{"compound": "cuprite cuprous oxide", "system": "+2.4% (110) biaxial strain, out-of-plane dimension fixed", "measured": "unstrained Cu2O (cuprite, Pn-3m): highest zone-centre phonon 605 cm⁻¹ (single crystal, infrared reflectance with Kramers-Kronig transformation)", "method": "MACE-MPA-0 (machine-learned potential)", "remark": "without LO-TO splitting", "highest optical phonon frequency at Γ [cm-1]": 547}
{"compound": "Sn2S3Se", "system": "sheet, +3% equibiaxial in-plane strain", "method": "PBEsol", "computed band gap Eg [eV]": 1.1}
{"compound": "TaWAs2", "space_group": "No. 25", "system": "under biaxial strain of -1.2% in the (100) plane", "method": "PBEsol", "density of electronic states g(E) within roughly 0.2 eV on either side of the Fermi level [states/eV per atom]": 0.396, "mean Fermi velocity ⟨vF⟩ [10⁵ m/s]": 4.381, "strain energy [meV per atom]": 5.738, "average of the two in-plane principal stresses (tension taken as positive) [GPa]": -4.774}
{"compound": "Li2NiCo3O8", "space_group": "No. 160", "system": "at a pressure of 3 GPa", "method": "PBE", "V/N [Å^3/atom]": 9}
{"compound": "SiGe", "space_group": "R-3m", "system": "+0.5% biaxial strain in the (0001) plane", "method": "PET-MAD-S 1.6 (machine-learned potential)", "lowest optical phonon frequency at Γ (imaginary shown as negative) [cm-1]": 80.82}
{"compound": "MgP2TiTe6", "space_group": "No. 5", "method": "HSE06+D3(BJ)-ATM", "remark": "not the ground state", "maximum spin magnetic moment on a single atom [μB]": 1.281}
{"compound": "HgCuH2O2", "space_group": "No. 115", "method": "MS2", "density of electronic states g(E) within roughly 0.2 eV on either side of the Fermi level [states/eV per atom]": 0.173}
{"compound": "Ge7C", "space_group": "P3m1", "method": "PET-OMat-S (machine-learned potential)", "incompressibility [GPa]": 66}
{"compound": "HfZr2TiO8", "space_group": "No. 111", "system": "at a pressure of 7.5 GPa", "method": "PBEsol", "V/N [Å^3/atom]": 10}
{"compound": "rubidium hexafluorostannate", "space_group": "No. 225", "method": "r2SCAN0", "computed minimum vertical band gap [eV]": 9.226}
{"compound": "WSSe", "system": "sheet", "method": "PBE", "lowest optical phonon frequency at Γ (imaginary shown as negative) [cm-1]": 198.0}
{"compound": "Ti2HfCN2", "space_group": "No. 44", "method": "PBEsol", "density of electronic states g(E) within roughly 0.2 eV on either side of the Fermi level [states/eV per atom]": 0.361}
{"compound": "InB2N3", "space_group": "No. 12", "method": "rev-vdW-DF2", "density of electronic states g(E) within roughly 0.4 eV on either side of the Fermi level [states/eV per atom]": 0.077}
{"compound": "MgZnO2", "space_group": "No. 160", "system": "under biaxial strain of -0.8% in the (0001) plane", "method": "PET-MAD-S 1.6 (machine-learned potential)", "V/N [Å^3/atom]": 12}
{"compound": "Sr2ZrTiO6", "space_group": "No. 123", "method": "WC", "conduction-band effective mass [m_e]": 0.59}
{"compound": "rutile tin dioxide", "space_group": "No. 136", "system": "at a pressure of 8 GPa", "method": "PBEsol", "mh* (harmonic average over directions) [m_e]": 1.327}
{"compound": "antifluorite sodium selenide", "space_group": "No. 225", "method": "PET-OMat-S (machine-learned potential)", "modulus of rigidity (Hill average) [GPa]": 12.57, "Hill-averaged Young's modulus [GPa]": 32.30, "C11 [GPa]": 42.17, "C12 [GPa]": 16.46, "C44 [GPa]": 12.38, "νH": 0.285}
{"compound": "HfWTi2O8", "space_group": "Cm", "method": "LDA", "V/N [Å^3/atom]": 12}
{"compound": "In2Ga3As3P2", "space_group": "No. 160", "method": "MS2", "mh* (harmonic average over directions) [m_e]": 0.148}
{"compound": "vacancy-ordered double perovskite rubidium hexachlorostannate", "measured": "volume 28.94 Å³/atom (diffraction)", "method": "BLYP", "V/N [Å^3/atom]": 34}
{"compound": "Hf2TaNbN4", "space_group": "Pmm2", "method": "r2SCAN+rVV10", "density of electronic states g(E) within roughly 0.2 eV on either side of the Fermi level [states/eV per atom]": 0.278}
{"compound": "ilmenite-type magnesium metagermanate", "system": "at a pressure of 6 GPa", "measured": "MgGeO3 (R-3) at ambient pressure: volume 9.67 Å³/atom (diffraction)", "method": "rigid-ion Morse (force field)", "V/N [Å^3/atom]": 10}
{"compound": "HP3-silicon disulfide", "system": "under biaxial strain of +1.5% in the (001) plane", "method": "PBEsol0", "computed minimum vertical band gap [eV]": 4.563}
{"compound": "L12 Pt3Ga", "method": "PET-MAD-S 1.6 (machine-learned potential)", "modulus of rigidity (Hill average) [GPa]": 67.67, "Hill-averaged Young's modulus [GPa]": 183.7, "C11 [GPa]": 277.7, "C12 [GPa]": 182.2, "C44 [GPa]": 85.45, "νH": 0.357}